Calculated properties

Calculations on Pt7PdGeSi7 (space group Pm, no. 6) with SevenNet-0 (machine-learned potential) yield a cell volume per atom of 15.6 Å³ per atom.
With RPBE, we obtain for HfZr2TiO8 (space group P2/m) (remark: doubtful: it includes the strain energy of another functional's geometry) a heat of formation of -3.15 eV atom⁻¹.
Calculations on Ni4B3 (space group C2/c) with PET-OMat-S (machine-learned potential) yield a heat of formation of -0.27 eV atom⁻¹. In the lab, Ni4B3 (orthorhombic, Pnma) shows a formation enthalpy of -0.2652 eV/atom (298 K).
With PBE+U, we obtain for AgCrF3 (space group I4/mcm) (spins ferromagnetic) a calculated band-gap energy of 0.00 eV.
With LDA, we obtain for ordered PbS0.6Te0.4 (space group I4/mmm, no. 139) a heat of formation of -0.46 eV atom⁻¹.
Calculations on fluorite-type cobalt disilicide (space group Fm-3m, no. 225) (under 15 GPa pressure) with PBE yield an electronic density of states near the Fermi level (within about 0.2 eV) of 0.325 states/eV per atom and a Fermi velocity averaged over the Fermi surface of 7.711 10⁵ m/s.
Calculations on AgCu (space group P4/mmm) (+3% uniaxial strain along [001], other dimensions held) with r2SCAN yield an electronic density of states near the Fermi level (within about 0.2 eV) of 0.276 states/eV per atom and a Fermi velocity averaged over the Fermi surface of 10.44 10⁵ m/s.
With r2SCAN, we obtain for ordered In0.25Ga0.25Al0.5N (space group P1, no. 1) a heat of formation of -0.95 eV atom⁻¹.
With PBEsol, we obtain for a sheet of WSSe (at the lattice parameters of SnSSe) (remark: doubtful) a vacuum work function of 5.38 eV.
With Stillinger-Weber (force field), we obtain for ordered Cd0.875Zn0.125S0.5Te0.5 (space group R3m, no. 160) an elastic constant C44 of 24.35 GPa.
With PBEsol, we obtain for TiNi3 (space group Pm-3m, no. 221) (at the lattice parameters of TiPt3) an electronic density of states near the Fermi level (within about 0.2 eV) of 1.194 states/eV per atom, a Fermi velocity averaged over the Fermi surface of 1.050 10⁵ m/s, a polycrystalline shear modulus in the Voigt-Reuss-Hill approximation of 42.89 GPa, a Hill-averaged Young's modulus of 95.82 GPa, an elastic constant C11 of 93.66 GPa and an elastic constant C12 of 15.75 GPa.
With PET-OMat-S (machine-learned potential), we obtain for Ti2MoAlC2 (space group P63mc) a cell volume per atom of 12.5 Å³ per atom.
With PET-MAD-S 1.6 (machine-learned potential), we obtain for ScInGaN3 (space group P3m1, no. 156) (under uniaxial strain of +2.25% in the [1-100] direction) a cell volume per atom of 13.9 Å³ per atom.
Calculations on a sheet of SnBi2Te4 with HSE03 yield an ionisation energy of 5.41 eV.
With GFN1-xTB (tight binding), we obtain for 3R-WS2 (space group R3m) a directional harmonic mean hole mass ⟨1/m_h*⟩⁻¹ of 0.600 mₑ. As measured, WS2 (single layer, P63/mmc) has a hole mass of 0.4 m_e (monolayer, film, 110 K, ARPES).
Calculations on HfMoCN (space group P-6) (at 12 GPa) with r2SCAN yield an a of 5.218 Å, a unit-cell edge length c of 5.798 Å, a mass density of 10.95 g cm⁻³, a ⟨d_NN⟩ of 2.075 Å, a minimum distance from N to its nearest neighbors of 2.093 Å and a maximum distance from N to its first-shell neighbors of 2.180 Å.
Calculations on Mg2TiGeO6 (space group R3, no. 146) (under uniaxial strain of +0.8% in the [0001] direction) with PBEsol yield an average strain perpendicular to the loading direction of -0.154 %.
Calculations on Ti3Co3GeSi2 (space group P-6, no. 174) with MACE-MPA-0 (machine-learned potential) (remark: without LO-TO splitting) yield a highest Γ-point phonon frequency of 410 cm-1.
With revPBE, we obtain for Li2CdSnS4 (space group Pmn2_1, no. 31) (+1.5% (010) biaxial strain) a calculated band-gap energy of 2.06 eV. Experiment gives unstrained Li2CdSnS4 (Pmn21) an optical gap of 3.26 eV (diffuse-reflectance spectroscopy).
Calculations on TiCoAl2 (space group Fm-3m, no. 225) (at the lattice parameters of FeCoAl2) with MACE-MPA-0 (machine-learned potential) yield a polycrystalline P-wave velocity of 8.429 km s⁻¹, a transverse elastic wave velocity in the polycrystal of 4.061 km s⁻¹ and a Debye temperature from elastic constants of 600.3 K.
Calculations on BeSO4 (beryllium sulfate) (space group I-4, no. 82) with PBEsol yield a K_0 of 32 GPa.
Calculations on CdNiO2 (space group R-3m, no. 166) with LDA (remark: doubtful: it includes the strain energy of another functional's geometry) yield a heat of formation of -1.09 eV atom⁻¹.
Calculations on Mg2CrSeO8 (space group Amm2) (on the lattice of Mg2CrWO8) with PBE (remark: doubtful) yield a directional harmonic mean hole mass ⟨1/m_h*⟩⁻¹ of 2.186 mₑ.
With LDA, we obtain for Rb2LiLuCl6 (space group R-3m, no. 166) (at the lattice parameters of Cs2LiLuCl6) a directional harmonic mean hole mass ⟨1/m_h*⟩⁻¹ of 1.494 mₑ.
Calculations on ordered Sc0.5In0.5N (space group P3m1, no. 156) with LDA yield a K_0 of 148 GPa.
Calculations on NaAg3I4 (space group P-43m, no. 215) (+1.5% (001) biaxial strain) with PBEsol yield an electron effective mass m* of 0.21 mₑ.
With PBE+D3(BJ), we obtain for PF5 (phosphorus pentafluoride) (space group I4/m, no. 87) a K_0 of 16 GPa.
Calculations on Ta2VN3 (space group P-6, no. 174) (under uniaxial strain of +0.8% in the [1-100] direction) with PBEsol yield an a of 5.111 Å, a unit-cell edge length c of 2.816 Å, a mass density of 11.92 g cm⁻³, a ⟨d_NN⟩ of 2.047 Å, a minimum distance from Ta to its nearest neighbors of 2.017 Å and a maximum distance from Ta to its first-shell neighbors of 2.133 Å.
Calculations on Ta3SbO10 (space group P4mm, no. 99) with PBE yield a heat of formation of -2.32 eV atom⁻¹.
With HSE03, we obtain for AgCrS2 (space group R3m) (+2% uniaxial strain along [0001]) a largest atomic spin magnetic moment of 3.104 Bohr magnetons. In experiments on unstrained AgCrS2 (R3m), the ordered moment is 2.66 μB (for Cr, 1.5 K, neutron powder diffraction).
With Stillinger-Weber (force field), we obtain for wurtzite mercury sulfide (space group P6_3mc, no. 186) (under uniaxial strain of -3.6% in the [11-20] direction) a lowest q = 0 optical phonon frequency ν_opt (minus sign if imaginary) of 53.70 cm-1.
With PBE+rVV10L, we obtain for TaP (tantalum phosphide) (space group P-6m2, no. 187) (at the lattice parameters of MoP) a Fermi-level density of states of 0.147 states/eV per atom.